Simulation summary

At the r²SCAN level, the Nb-Ir compound Nb5Ir7 (space group Pmm2) (external pressure of 8 GPa) shows a computed band gap of 0.00 eV.

According to AM05, wurtzite ZnS (space group P63mc) (-1.5% biaxial strain in the (11-20) plane) has a computed band gap of 2.34 eV. Measurements on unstrained ZnS (2H, P63mc) find a band gap of 3.91 eV (2 K, gap at Gamma).

At the r²SCAN level, the scandium cadmium aluminum oxide ScCd3AlO6 (space group R3m) (same cell size and shape as ScZn3AlO6) shows a computed band gap of 1.42 eV.

At the r²SCAN+D3(BJ) level, Sb8Se9 (space group R-3m) (ε_biax = -1% in the (0001) plane) shows a computed band gap of 0.00 eV.

According to HSE, the vanadium arsenide VAs2 (space group I4/mmm) has a computed band gap of 0.00 eV.

At the HSE level, AsBiPbRb2Sn (space group P3m1) (P3m1 ordering, 50% unlike pairs) shows a computed band gap of 0.27 eV.

According to LDA, the Ru-In compound RuIn3 (space group P42/mnm) has a computed band gap of 0.25 eV.

According to GGA-PBEsol, the niobium oxide Nb4O5 (space group P42/nmc) (ε_biax = -1.2% in the (100) plane) has a computed band gap of 0.00 eV.

According to HSE, the vanadium tantalum oxide VTaO4 (space group P2/c) (remark: doubtful) has a computed band gap of 2.58 eV.

At the HSE12 level, the Mn-Sn compound Mn3Sn2 (space group Pnma) (ε_biax = -0.75% in the (001) plane) shows a computed band gap of 0.00 eV.

At the GGA-PBEsol level, Li3Pd2PtSi3Y3 (space group Imm2) shows a computed band gap of 0.71 eV.

According to HSE, the La-Pt-Ni compound La2PtNi3 (space group R-3m) (same cell size and shape as Ca2PtNi3) has a computed band gap of 0.00 eV.

At the HSE06+D3 level, C10H3Br2Cl2IN2 (space group P1) (external pressure of 1 GPa) shows a computed band gap of 4.05 eV.

According to PBEsol+D3, the magnesium zinc oxide MgZnO2 (space group C2/m) has a computed band gap of 2.21 eV. Experiment gives Mg0.5Zn0.5O (alloy) a band gap of 4.5 eV (film).

At the HSE03 level, the Co-Ag-Cu compound Co2Ag2Cu (space group I4mm) shows a computed band gap of 0.00 eV.

According to HSE, Y5Ti3N8 (space group R-3m) (+0.8% uniaxial strain along [1-100]) has a computed band gap of 0.00 eV.

According to HSE, the cadmium sulfide CdS (space group R3m) (external pressure of 4.5 GPa) has a computed band gap of 2.31 eV. In the lab, CdS (P63mc) at ambient pressure shows a band gap of 2.5 eV.

According to rVV10+SOC, Hf2S5SeV (space group Cm) (external pressure of 1 GPa) has a computed band gap of 0.00 eV.

According to HSE, PdCr2Te4 (space group C2/m) (remark: not the ground state) has a computed band gap of 0.00 eV.

At the PBEsol+SOC level, the magnesium copper mercury oxide Mg2CuHg3O6 (space group C2/m) shows a computed band gap of 0.00 eV.

According to r²SCAN, the Y-Cu-Al compound YCu4Al2 (space group I4/mmm) (ε_biax = -2.4% in the (001) plane) has a computed band gap of 0.00 eV.

According to r²SCAN, the Ti-Mo compound Ti4Mo3 (space group C2/m) (ε_biax = -3% in the (100) plane) has a computed band gap of 0.00 eV.

At the optB86b-vdW level, the calcium tantalum cobalt silicide Ca2TaCo4Si3 (space group P-4m2) shows a computed band gap of 0.00 eV.

At the optB86b-vdW level, the Rh-Zn compound Rh3Zn2 (space group R-3m) shows a computed band gap of 0.00 eV.

At the DD-RSH-CAM level, the potassium manganese bromide K2MnBr4 (space group I4/mmm) (remark: not the ground state) shows a computed band gap of 5.29 eV.

At the HSE06+D3(BJ) level, BaSbTe2F (space group C2/m) shows a computed band gap of 0.55 eV.

According to HSEsol, the Rh-Sn compound RhSn (space group Pm-3m) has a computed band gap of 0.00 eV.

At the HSE12s+SOC level, Nb2Ir3Ru3 (space group P-3m1) shows a computed band gap of 0.00 eV.

At the DD-RSH-CAM level, C2H6Zn (space group P21/c) (external pressure of 1 GPa) shows a computed band gap of 7.01 eV.

At the B3PW91 level, As3Ga4Sb (space group P63mc) shows a computed band gap of 1.20 eV. When GaAs0.75Sb0.25 (alloy, F-43m) is measured, the band gap is 1.08 eV (film, 300 K, photoemission).

According to GGA-PBEsol, Fe3Pd2Ni (space group Imma) (+1.6% biaxial strain in the (001) plane, other dimensions held) has a computed band gap of 0.00 eV.

At the HISS level, a sheet of TiSnTeS3 shows a computed band gap of 0.00 eV.